Crystal & Space group & Case & Method & Remark & Result & lab value \\
\hline
Ca2Fe7O11 & P-1 & - & r2SCAN+U & - & E_form -1.95 eV/atom & - \\
Rb2FeI4 & P2_1 & - & r2SCAN+U+rVV10 & - & theoretical Eg 2.65 eV & - \\
ZnMnFeF6 & C2/m & - & PBE & - & energy relative to competing phases 20 meV/atom & - \\
CsIO4 & I4_1/a & - & G₀W₀@r2SCAN (with r2SCAN's spin-orbit coupling added) & - & smallest direct bandgap in single-shot GW (G₀W₀) with spin–orbit effects 6.29 eV; theoretical G₀W₀+SOC gap difference Eg(direct) − Eg(fundamental) 0.02 eV & - \\
SrHg2InTe4 & P222 & - & r²SCAN & - & magnetic moment per atom 0.00 μ_B/atom & - \\
Sm3Hg5 & P-62m & - & r²SCAN & - & atomic volume 26.1 Å³/atom & - \\
D022 NbAl3 & - & compare: elements & RPBE & - & electronic band gap from the Hammer–Hansen–Nørskov (RPBE) functional 0.00 eV & NbAl3 (tI8 (Al3Ti type), I4/mmm): band gap 0 eV (a metal, no gap) \\
SbO2 & Pna2_1 & - & r2SCAN+rVV10 & - & magnetic moment per atom 0.00 μ_B/atom & - \\
Y2Cu2O5 & P2_12_12 & - & r²SCAN & - & atomic volume 13.2 Å³/atom & Y2Cu2O5 (Pna21): volume 13.07 Å³/atom (diffraction) \\
LiZnPS4 & I-4 & - & r²SCAN & - & bulk elastic modulus 34 GPa & - \\
V3O5F & Pc & - & r2SCAN+U+rVV10 fit to orders & - & magnon bandwidth W from a fit to the energies of magnetic configurations 210 meV; Curie-Weiss temperature from energy mapping 200 K; spin stiffness D (fit to magnetic orderings) 147 meV Å² & - \\
SrYCuH6 & I4mm & - & r2SCANh & - & theoretical Eg 0.46 eV & - \\
Lu12Ni2Pb3 & I4/mmm & - & r²SCAN & - & magnetic moment per atom 0.00 μ_B/atom & - \\
CaPt2 & P6_3/mmc & - & r²SCAN & - & E_form -0.96 eV/atom & - \\
CuMnInSe3 & Cm & - & r²SCAN & - & magnetic moment per atom 0.00 μ_B/atom & - \\
LiBeBO3 & C2221 & - & r²SCAN & - & magnetic moment per atom 0.00 μ_B/atom & - \\
NaSbO3 & R-3c & compare: structure & LDA & - & theoretical Kohn–Sham gap in the local-density approximation (LDA) 1.59 eV & NaSbO3 (ilmenite, R-3): band gap 3.6 eV \\
BaCaMg2 & P4/mmm & - & r²SCAN & - & magnetic moment per atom 0.00 μ_B/atom & - \\
Cs3NiO2(O2) & P1 & - & r2SCAN+U & the magnetic order is undecided & largest site-resolved magnetic moment 0.75 Bohr magnetons; Js 0.06 T; ferromagnetic stabilization energy relative to the lowest competing magnetic order 1 meV per magnetic atom & - \\
SrMgZnN2 & P3m1 & - & r²SCAN & - & atomic volume 13.8 Å³/atom & - \\
Ag(BF4)F & P4/n & - & PBE & - & atomic volume 13.9 Å³/atom & volume 12.86 Å³/atom (diffraction) \\
Y2Rh5B2 & Pbam & - & r²SCAN & - & atomic volume 15.2 Å³/atom & - \\
CsCO & I4/mmm & - & HSE06 & - & theoretical min. direct gap 3.68 eV & - \\
ThPt2B2C & I4/mmm & - & r²SCAN & - & bulk elastic modulus 230 GPa & - \\